compound, symmetry, case, theory, remark, result, experiment
Zr2NbReS8, Imm2, -0.75% uniaxial strain along [001], r2SCAN+D3(BJ), -, lattice parameter a 3.384 angstrom; b-axis lattice constant 24.65 angstrom; c-axis length 5.809 angstrom; volumetric mass density 4.922 g/cm3; average nearest-neighbor distance ⟨d_NN⟩ 2.458 angstrom; minimum distance from Nb to its nearest neighbors 2.487 angstrom, -
Ru4NiCu3Al8, "Amm2, orthorhombic", +1% biaxial strain in the (010) plane, r²SCAN, -, lattice parameter a 3.032 angstrom; b-axis lattice constant 5.797 angstrom; c-axis length 23.91 angstrom; volumetric mass density 6.869 g/cm3; average nearest-neighbor distance ⟨d_NN⟩ 2.547 angstrom; minimum distance from Ru to its nearest neighbors 2.522 angstrom, -
xenon, "Fm-3m, cubic", at 2 GPa, HSE06+D3, -, lattice parameter a 5.810 angstrom; volumetric mass density 4.446 g/cm3; average nearest-neighbor distance ⟨d_NN⟩ 4.108 angstrom; minimum distance from Xe to its nearest neighbors 4.108 angstrom; maximum distance from Xe to its first-shell neighbors 4.108 angstrom; ΔV/V -32.25 %, "Xe (fcc, Fm-3m) at ambient pressure: a = 6.35 Å (below -111.76 C), density = 3.78 g/cm³ (4 K)"
WMoSSe2Te, "P3m1, trigonal", -, r2SCAN+D3(BJ), -, lattice parameter a 3.321 angstrom; c-axis length 26.30 angstrom; volumetric mass density 7.897 g/cm3; average nearest-neighbor distance ⟨d_NN⟩ 2.549 angstrom; minimum distance from Se to its nearest neighbors 2.530 angstrom; maximum distance from Se to its first-shell neighbors 2.535 angstrom, -
CoNi3, "I4/mmm, tetragonal", -, PBEsol, -, lattice parameter a 3.451 angstrom; c-axis length 6.965 angstrom; volumetric mass density 9.407 g/cm3; average nearest-neighbor distance ⟨d_NN⟩ 2.440 angstrom, -
antiferrodistortive STO, -, +1.5% biaxial strain in the (110) plane, HSE06, -, lattice parameter a 5.526 angstrom; c-axis length 7.917 angstrom; volumetric mass density 5.042 g/cm3; average nearest-neighbor distance ⟨d_NN⟩ 2.106 angstrom; minimum distance from O to its nearest neighbors 1.932 angstrom; maximum distance from O to its first-shell neighbors 1.979 angstrom, "unstrained SrTiO3 (I4/mcm): a = 5.511, c = 7.796 Å (diffraction); unstrained SrTiO3 (Pm-3m): density = 5.11 g/cm³ (theoretical full density)"
Na2ScRuO6, "I4/mmm, tetragonal", -, r²SCAN, -, lattice parameter a 5.545 angstrom; c-axis length 7.844 angstrom; volumetric mass density 3.965 g/cm3; average nearest-neighbor distance ⟨d_NN⟩ 2.065 angstrom, -
Ag5Cu3, "Amm2, orthorhombic", -, r²SCAN, -, lattice parameter a 2.866 angstrom; b-axis lattice constant 5.772 angstrom; c-axis length 14.66 angstrom; volumetric mass density 9.994 g/cm3; average nearest-neighbor distance ⟨d_NN⟩ 2.627 angstrom; minimum distance from Ag to its nearest neighbors 2.639 angstrom, -
WSSe, "Pm, monoclinic", +2.25% uniaxial strain along [001], r2SCAN+D3(BJ), -, lattice parameter a 5.591 angstrom; b-axis lattice constant 3.230 angstrom; c-axis length 13.09 angstrom; volumetric mass density 8.286 g/cm3; average nearest-neighbor distance ⟨d_NN⟩ 2.447 angstrom; minimum distance from S to its nearest neighbors 2.398 angstrom, -
La4N2O3, C2/m, -, HSE06, -, lattice parameter a 12.18 angstrom; b-axis lattice constant 3.683 angstrom; c-axis length 9.371 angstrom; volumetric mass density 6.069 g/cm3; average nearest-neighbor distance ⟨d_NN⟩ 2.396 angstrom; conventional unit cell angle β 124.7 °, -
Ti3C2N, "Immm, orthorhombic", at 3 GPa, r²SCAN, -, lattice parameter a 3.029 angstrom; b-axis lattice constant 4.279 angstrom; c-axis length 9.100 angstrom; volumetric mass density 5.114 g/cm3; average nearest-neighbor distance ⟨d_NN⟩ 2.137 angstrom; minimum distance from C to its nearest neighbors 2.135 angstrom, -
wurtzstannite Cu2HgGeS4, -, +2.25% biaxial strain in the (010) plane, HSE06, -, lattice parameter a 7.906 angstrom; b-axis lattice constant 6.466 angstrom; c-axis length 6.480 angstrom; volumetric mass density 5.299 g/cm3; average nearest-neighbor distance ⟨d_NN⟩ 2.311 angstrom; minimum distance from Ge to its nearest neighbors 2.240 angstrom, "Cu2HgGeS4 (Pmn21): a = 7.688, b = 6.556, c = 6.314 Å (X-ray powder diffraction, on the paper's own axes); unstrained Cu2HgGeS4 (high-temperature orthorhombic, Pmn21): density = 5.5185 g/cm³ (calculated from X-ray cell)"
AgAuCu2In8, "I4/mmm, tetragonal", -, r²SCAN, "doubtful: the k-mesh, or the interpolation on it, may be too coarse", lattice parameter a 6.385 angstrom; c-axis length 13.11 angstrom, -
Ir5Ni2, I4/mmm, at 2 GPa, PBEsol, -, lattice parameter a 2.693 angstrom; c-axis length 25.06 angstrom; volumetric mass density 19.70 g/cm3; average nearest-neighbor distance ⟨d_NN⟩ 2.574 angstrom; mean distance d_avg of the 12 nearest atoms from the Ir site 2.676 angstrom, -
CaFe2C2, I4/mmm, at 6 GPa, r²SCAN, -, lattice parameter a 3.432 angstrom; c-axis length 9.564 angstrom; volumetric mass density 5.182 g/cm3; average nearest-neighbor distance ⟨d_NN⟩ 2.093 angstrom; minimum distance from Ca to its nearest neighbors 2.907 angstrom; maximum distance from Ca to its first-shell neighbors 3.432 angstrom, -
C6H14N8NiO2, "P2_1/c, monoclinic", at 2 GPa, r2SCAN+rVV10, -, lattice parameter a 5.224 angstrom; volumetric mass density 1.983 g/cm3; average nearest-neighbor distance ⟨d_NN⟩ 1.166 angstrom; minimum distance from H to its nearest neighbors 1.013 angstrom; maximum distance from H to its first-shell neighbors 1.093 angstrom, "C6H14N8NiO2 (P21/c): a = 5.438, b = 6.677, c = 15.437 Å (single crystal, 100 K, single-crystal X-ray diffraction, on the paper's own axes)"
LaCuSb2O7Cl, "P4/mmm, tetragonal", -, r²SCAN, -, lattice parameter a 3.879 angstrom; c-axis length 11.76 angstrom; volumetric mass density 5.572 g/cm3; average nearest-neighbor distance ⟨d_NN⟩ 2.057 angstrom; minimum distance from La to its nearest neighbors 2.606 angstrom; maximum distance from La to its first-shell neighbors 2.743 angstrom, -
Mn3Cr5Fe3Si5, "R3m, rhombohedral", -, r²SCAN, doubtful, lattice parameter a 8.147 angstrom; c-axis length 10.10 angstrom; volumetric mass density 6.291 g/cm3; average nearest-neighbor distance ⟨d_NN⟩ 2.412 angstrom; minimum distance from Si to its nearest neighbors 2.356 angstrom; maximum distance from Si to its first-shell neighbors 3.112 angstrom, -
Ni2BC, "Pm, monoclinic", -, r²SCAN, -, lattice parameter a 3.283 angstrom; b-axis lattice constant 2.756 angstrom; c-axis length 3.889 angstrom; volumetric mass density 7.294 g/cm3; average nearest-neighbor distance ⟨d_NN⟩ 1.802 angstrom, -
ZrHg2Sb, "I-4m2, tetragonal", -2.4% biaxial strain in the (001) plane, r²SCAN, -, lattice parameter a 4.204 angstrom; c-axis length 9.898 angstrom; volumetric mass density 11.66 g/cm3; average nearest-neighbor distance ⟨d_NN⟩ 2.972 angstrom; minimum distance from Sb to its nearest neighbors 2.972 angstrom; maximum distance from Sb to its first-shell neighbors 3.247 angstrom, -
Cs3Au2I, "C2/m, monoclinic", Immm order, HSE06, -, lattice parameter a 5.359 angstrom; b-axis lattice constant 7.621 angstrom; c-axis length 16.13 angstrom; volumetric mass density 4.636 g/cm3; average nearest-neighbor distance ⟨d_NN⟩ 3.753 angstrom, -
TmCr2Mn2Fe8, "Immm, orthorhombic", -, PBE, -, lattice parameter a 4.688 angstrom; b-axis lattice constant 8.265 angstrom; c-axis length 8.341 angstrom, -
C2H9N4O4P, "Cc, monoclinic", -, rVV10, -, lattice parameter a 6.641 angstrom; b-axis lattice constant 6.699 angstrom; c-axis length 16.38 angstrom; volumetric mass density 1.688 g/cm3; average nearest-neighbor distance ⟨d_NN⟩ 1.153 angstrom; conventional unit cell angle β 96.37 °, "a = 6.683, b = 6.753, c = 16.243 Å (single crystal, 80 K, single-crystal X-ray diffraction, on the paper's own axes)"
Mg2ScSbO6, "R3, rhombohedral", -, r²SCAN, -, lattice parameter a 5.204 angstrom; c-axis length 14.04 angstrom; volumetric mass density 4.711 g/cm3; average nearest-neighbor distance ⟨d_NN⟩ 2.007 angstrom, -